| crystal | symmetry | system | theory | remark | result | measured |
|---|---|---|---|---|---|---|
| Mn3GeC | I4/mcm, #140 | - | DFT (PBEsol) | doubtful | average volume per atom 10.6 Å³/atom | volume = 11.68 Å³/atom (diffraction) |
| AgCu8 | I4/mmm, #139 | Mg_Ag defect, on 1 of 5 sublattice sites | r2SCAN meta-GGA | - | lattice constant a 2.606 angstrom; c lattice constant 32.08 angstrom; doped-site bond distance d_avg, averaged over the 12 nearest neighbours 2.694 angstrom; volume change per atom -0.170 % | - |